compound; space group; functional; result; measured
Mg2C3; Pnnm; HSE; net spin moment 0.00 μB/atom; -
cobalt monoxide; P-3m1, trigonal; r2SCAN+U; E_f -1.18 eV per atom; CoO (cubic, Fm-3m): formation enthalpy = -239.3 kJ/mol, or -1.24 eV/atom (298 K)
TmNi₄B₄; P4₂/n, tetragonal; GGA-PBE; atomic volume 10.4 A^3/atom; -
Cs₃Sr₂CaBi₃; Pmmn, orthorhombic; r2SCAN+rVV10; atomic volume 47.6 A^3/atom; -
RbZnGaAs₂; I-4m2, tetragonal; HSE; theoretical minimum direct band gap 0.22 eV; -
ordered PtSe₀.₂₅S₀.₇₅; P-4m2, tetragonal; r2SCAN+D4; "density 10.34 g cm⁻³; decomposition energy (negative if stable) 17 meV atom⁻¹"; -
BaLu₂NiO₅; Immm, orthorhombic; r²SCAN; "density 8.81 g cm⁻³; decomposition energy (negative if stable) 28 meV atom⁻¹; cohesion energy 6.32 eV per atom"; -
MnHg7O2; C2/m; r²SCAN; net spin moment 0.00 μB/atom; -
lead fluoroiodide; Pnma, orthorhombic; r²SCAN; E_f -1.66 eV per atom; -
Ti₃Co₄SnSi₂; P3m1, trigonal; r²SCAN; E_f -0.58 eV per atom; -
Nb₆Rh; Cmmm, orthorhombic; GGA-PBE; "density 8.66 g cm⁻³; decomposition energy (negative if stable) 137 meV atom⁻¹; cohesion energy 6.84 eV per atom; N(EF) 1.02 per eV per atom"; -
MgNi₂O₅; P-1, triclinic; r2SCAN+U; E_f -1.22 eV per atom; -
Tl2AlF5; P4/mbm; HSE; theoretical minimum direct band gap 5.06 eV; -
K₂LiScP₂; Ibam, orthorhombic; HSEsol; atomic volume 24.8 A^3/atom; -
Cs₄Mn₃V₄O₁₅; C2/m, monoclinic; r2SCAN+U; "largest site-resolved magnetic moment 4.28 Bohr magnetons; magnetization 0.00 T; lowest energy among non-FM spin configurations, referenced to FM -2 meV per magnetic atom"; -
Fe₄Ni₅Ge₃; P4/mmm, tetragonal; r²SCAN; "shear modulus 80 GPa; Young's modulus (Y) 211 GPa"; -
CrVCl₂F₄; C2/c, monoclinic; r2SCAN+U; E_f -2.55 eV per atom; -
V₂O(PO₄); P-1, triclinic; r²SCAN; "density 4.36 g cm⁻³; decomposition energy (negative if stable) 87 meV atom⁻¹; cohesion energy 5.82 eV per atom; N(EF) 0.28 per eV per atom"; -
K₂MnSiO₅; P2₁, monoclinic; r2SCAN+U; density 3.26 g cm⁻³; -
Cs10Cu2Te2Se5; Cm; GGA-PBE; theoretical minimum direct band gap 1.68 eV; -
Na₂NiCoO₄; P2/m, monoclinic; r²SCAN; "density 4.96 g cm⁻³; decomposition energy (negative if stable) 4 meV atom⁻¹; cohesion energy 4.35 eV per atom; N(EF) 0.12 per eV per atom"; -
Ba2ZnS3; Cmc21; r²SCAN; atomic volume 27.1 A^3/atom; Ba2ZnS3 (Pnma): volume = 26.74 Å³/atom (diffraction)
NbRh2Zn; I4/mmm; r²SCAN; "density 10.37 g cm⁻³; decomposition energy (negative if stable) -50 meV atom⁻¹; cohesion energy 5.27 eV per atom; N(EF) 0.34 per eV per atom"; -
Cu₂OsBr₆; R-3, rhombohedral; r2SCAN+rVV10; E_f -0.27 eV per atom; -
LuSI; Pmmn, orthorhombic; GGA-PBE; net spin moment 0.00 μB/atom; -
WCoSi; F-43m, cubic; r2SCAN+rVV10; atomic volume 13.9 A^3/atom; -
Tl₂Ca₄O₅; P-3m1, trigonal; r2SCAN+rVV10; "density 6.14 g cm⁻³; decomposition energy (negative if stable) 1 meV atom⁻¹; cohesion energy 5.11 eV per atom"; -
Ba₃Au; P6₃22, hexagonal; r²SCAN; "largest site-resolved magnetic moment 0.02 Bohr magnetons; magnetization 0.02 T; magnitude of the spin polarisation P at the Fermi energy 11 %; lowest energy among non-FM spin configurations, referenced to FM 50 meV per magnetic atom"; -
Ca₅Ge₃; I4/mcm, tetragonal; GGA-PBE; net spin moment 0.00 μB/atom; -
LaMgB₈; Pmmm, orthorhombic; GGA-PBE; bulk modulus 158 GPa; -
LiYBe2F8; I-4m2; PBEsol, harmonic; "minimum PBEsol ω_opt at Γ (< 0 if imaginary) 70 cm⁻¹; PBEsol maximum zone-center phonon frequency without the nonanalytic term 845 cm⁻¹; minimum phonon wavenumber over wave vectors that double the unit cell (DFT-PBEsol, negative when imaginary) 44 cm⁻¹; largest imaginary phonon frequency from PBEsol (shown as negative, 0 if none) 0 cm⁻¹; ω_max (PBEsol phonons) 962 cm⁻¹; centroid of the PBEsol phonon density of states 346 cm⁻¹"; -
K₃InBr₄; I4/mmm, tetragonal; HSE; theoretical minimum direct band gap 3.00 eV; -